First-principles data

Task: estimate the LDA result for 1T-platinum diselenide (space group P-3m1, No. 164) (sheared by +5.4% between the [1-100] and [11-20] axes).
Answer: calculated bandgap energy 0.0 eV
Experimentally, PtSe2 (1T, P-3m1) has a band gap of 0.62 eV (film, bilayer, scanning tunneling spectroscopy).

Task: estimate the HSE06+D3(BJ) result for triclinic C18H12N2S2 (space group P-1, No. 2).
Answer: calculated minimum direct energy gap 1.328 eV

Q: What does PBEsol+DMFT give for orthorhombic titanium vanadium oxide Ti3VO8 (space group Immm, No. 71) (ε_biax = +1.5% in the (100) plane, all other strains zero)?
A: The maximum PM-phase persistent d-shell moment is 0.967 Bohr magnetons and the instantaneous d-shell moment (maximum over sites) is 1.539 Bohr magnetons.

Q: What does HSE06+D3(BJ) give for trigonal Hf2VS2Se4 (space group P-3m1, No. 164) (uniaxial strain ε = -1.6% along [0001])?
A: The average volume per atom is 21 A^3/atom.

Q: What does TM give for orthorhombic intermetallic AgAuAl (space group Cmcm, No. 63) (remark: doubtful: it includes the strain energy of another functional's geometry)?
A: The relative energy vs. Fmm2 ordering is -12.66 meV atom⁻¹.

Q: What does r2SCAN give for In3AlSb2As2 (space group P3m1)?
A: The D_calc is 5.233 g/cm^3, the avg. NN distance rNN is 2.645 angstrom, the a-axis lattice constant is 4.398 angstrom, the lattice parameter c is 14.49 angstrom and the average Sb-site bond length (4 nearest neighbors) is 2.754 angstrom.

Q: What does r²SCAN+D4 give for orthorhombic C6H18AlCl3N2 (space group Pnma, No. 62)?
A: The CBM effective mass is 1.15 m₀.

Q: What does r2SCAN give for hexagonal scandium antimonide (ScSb) (space group P63/mmc, No. 194)?
A: The a-axis lattice constant is 4.162 angstrom, the lattice parameter c is 6.955 angstrom, the D_calc is 5.307 g/cm^3 and the avg. NN distance rNN is 2.966 angstrom.

Q: What does optB88-vdW give for tetragonal lithium calcium zirconium arsenide Li2CaZrAs4 (space group P4mm, No. 99) ((110) biaxial strain, ε = -0.75%)?
A: The electronic DOS in a window of about ±0.2 eV centered on the Fermi energy is 0.341 states/eV per atom, the E(ε) − E(0) is 0.805 meV atom⁻¹ and the average in-plane stress (σxx + σyy)/2 (tensile > 0) is -0.949 GPa.

Q: What does BEEF-vdW give for orthorhombic intermetallic TaZr3Co4 (space group Pmmm, No. 47)?
A: The calculated bandgap energy is 0.0 eV.

Q: What does PET-OMat-S (machine-learned potential) give for orthorhombic Li2FeGeSe4 (space group Pmn21, No. 31)?
A: The average volume per atom is 24 A^3/atom.

Q: What does rVV10 give for trigonal C6H10O3 (space group P32, No. 145) (remark: doubtful: two programs disagree under rVV10)?
A: The average volume per atom is 8 A^3/atom.
As measured, C6H10O3 (P32) has a volume of 8.81 Å³/atom (180 K, diffraction).

Q: What does rev-vdW-DF2 give for monoclinic platinum silver bromide PtAgBr6 (space group C2/m, No. 12)?
A: The heat of formation is -0.5 eV per atom.

Q: What does BEEF-vdW give for rhombohedral SnCd4Se4Te (space group R3m, No. 160) ((0001) biaxial strain, ε = +2.4%)?
A: The electronic DOS in a window of about ±0.2 eV centered on the Fermi energy is 0.142 states/eV per atom.

Task: estimate the LDA result for tetragonal potassium nickel bromide K2NiBr4 (space group I4/mmm, No. 139).
Answer: net magnetization 0.1 μ_B/atom

Q: What does PET-OMat-S (machine-learned potential) give for LaLuNi4Ga2 (space group P-6m2)?
A: The min. optical phonon freq. at Γ (imag. as negative) is 64.69 cm^-1.

Task: estimate the r2SCAN result for tetragonal intermetallic Hf2MnRh (space group P4/mmm, No. 123).
Answer: heat of formation -0.6 eV per atom

Q: What does DD-r²SCANH give for As2SeOBr2 (space group Pm)?
A: The calculated bandgap energy is 2.4 eV.

Task: estimate the r2SCAN result for monoclinic ordered W0.6Mo0.4N (space group Cm, No. 8) ((001) biaxial strain, ε = +1%).
Answer: a-axis lattice constant 12.63 angstrom, length of lattice vector b 2.894 angstrom, lattice parameter c 5.686 angstrom, D_calc 13.08 g/cm^3, avg. NN distance rNN 2.166 angstrom and shortest center-to-vertex distance in the N coordination polyhedron 2.135 angstrom

Task: estimate the PBEsol result for orthorhombic cesium gold bismuth phosphide Cs4Au2BiP (space group Amm2, No. 38).
Answer: bulk modulus B0 16 GPa

Q: What does PBEsol give for tetragonal lithium radium lead selenide Li2RaPbSe4 (space group I-42m, No. 121)?
A: The Debye temperature from elastic constants is 179.6 K.

Q: What does r2SCAN give for monoclinic Ca2LaAsO6 (space group P21/c, No. 14)?
A: The CBM effective mass is 0.74 m₀.

Task: estimate the LDA result for orthorhombic CuAgPtNiAl4 (space group Pmmm, No. 47).
Answer: calculated bandgap energy 0.0 eV

Task: estimate the PET-OMat-S (machine-learned potential) result for tetragonal intermetallic TaRh (space group P4/mmm, No. 123).
Answer: elastic stiffness coefficient c44 99.81 GPa, isotropic Poisson ratio (VRH) 0.365, longitudinal wave speed cL in a polycrystal 4.620 km s⁻¹, isotropic aggregate VS 2.131 km s⁻¹ and Debye temperature from elastic constants 284.0 K